Calculated properties

compound & space group & case & functional & result & observed \\
\hline
Sr$_{2}$CuInO$_{3}$S & P4/nmm & - & M06-SX & calculated minimum vertical band gap 2.368 eV; median photon energy hν for optical transitions 8.350 eV & band gap = 2.29 eV (powder, diffuse reflectance) \\
2H-YCuO$_{2}$ & - & (10-10) biaxial strain, ε$_{∥}$ = +2.4%, ε$_{⊥}$ = 0 & LAK & electron effective mass m* 0.74 m_e & - \\
Zn4HgSeTe4 & P1 & +1.6% biaxial strain in the (001) plane & DFT (r2SCAN) & V/N 29.0 A^3/atom & - \\
RuAgF$_{6}$ & R-3 & under uniaxial strain of +2.4% in the [0001] direction & hybrid DFT (HSE06) & V/N 17.1 A^3/atom & - \\